nickeline (NiAs) (P63/mmc), +2.25% biaxial strain in the (0001) plane by r2SCAN meta-GGA -> mean atomic volume 14 Å³ per atom; vs measured: unstrained NiAs (P63/mmc): volume 14.07 Å³/atom (diffraction)
Ag, +0.75% biaxial strain in the (111) plane by HSE06 hybrid DFT (remark: doubtful: the k-mesh, or the interpolation on it, may be too coarse) -> mean atomic volume 18 Å³ per atom; vs measured: unstrained Ag (Fm-3m): volume 17.06 Å³/atom (diffraction)
ZnPbTi4N2 (P-6m2) by r2SCAN+rVV10 -> mean atomic volume 14 Å³ per atom
Hf2TiSSe5 (P3m1), +1.5% biaxial strain in the (0001) plane by HSE06+D3 -> mean atomic volume 25 Å³ per atom
La3TaS7 (Cmcm), +1% biaxial strain in the (001) plane by HSE06 hybrid DFT -> mean atomic volume 24 Å³ per atom
Nb2MoO8 (Cmm2) by MS-PBEl -> mean atomic volume 14 Å³ per atom
Sr2ZnO2Cl2 (C2/m) by HSE06 hybrid DFT -> mean atomic volume 21 Å³ per atom
γ′-NbCo3 by N12 -> mean atomic volume 12 Å³ per atom
C8H10Se4 (P21) by rVV10 -> mean atomic volume 12 Å³ per atom
CdHg3ZnTe5 (R3m) by SOGGA11 -> mean atomic volume 37 Å³ per atom
Cd5ZnS2Te4 (Cm), +1.5% biaxial strain in the (001) plane by PET-OMat-S (machine-learned potential) -> mean atomic volume 32 Å³ per atom
LaGd5IrSe2 (Amm2) by MACE-MPA-0 (machine-learned potential) -> mean atomic volume 26 Å³ per atom
Sc2NiAl4Ge2 (I4/mmm) by PET-OMat-S (machine-learned potential) -> mean atomic volume 17 Å³ per atom
FeSbTe (P2_1/c) by DFT (PBEsol) -> mean atomic volume 20 Å³ per atom
WPtNi6 (P4/mmm) by r2SCAN meta-GGA -> mean atomic volume 12 Å³ per atom
δ-VPO5, +1% uniaxial strain along [001] by r2SCAN meta-GGA -> mean atomic volume 13 Å³ per atom; vs measured: unstrained VPO5 (Pnma): volume 11.87 Å³/atom (diffraction)